Crystal; Space group; System; lab value; Functional; Result
scrutinyite-type tin dioxide; -; -; SnO2 (P42/mnm): volume = 11.92 Å³/atom (diffraction); PBE; volume per atom 12.4 Å³ per atom
zinc metastannate; R32, rhombohedral; -; -; PBEsol; electron effective mass m* 0.18 m0
HfZrN2; P-6m2; -1.2% biaxial strain in the (0001) plane; -; PET-MAD-S 1.6 (machine-learned potential); "strain energy per atom 5.474 meV atom⁻¹; mean biaxial stress (tension positive) -6.284 GPa"
LaFeGa2O6; I-42m, tetragonal; -; -; MACE-MPA-0 (machine-learned potential); lowest optical phonon frequency at Γ (imaginary shown as negative) -204.3 cm-1
BiInSe2Te; R3m; -; -; PBEsol+D3; electron effective mass m* 0.15 m0
ZrTiN2; P-6m2, hexagonal; (0001) in-plane biaxial strain of +0.75%; -; PBEsol; "a 3.071 Å; c 5.239 Å; ρ_calc 6.486 g cm⁻³; average nearest-neighbor distance 2.185 Å; min. Ti–1NN distance 2.166 Å; longest center-to-vertex distance in the Ti coordination polyhedron 2.166 Å"
WMoS3Se; P3m1; -4.5% biaxial strain in the (0001) plane; -; HSE06@PBE; computed E_g (direct) 2.103 eV
AlB2-type yttrium disilicide; -; -; -; r2SCAN; "average DOS within approximately ±0.2 eV of the Fermi level 0.549 states/eV per atom; ⟨v_F⟩ 7.431 10⁵ m/s"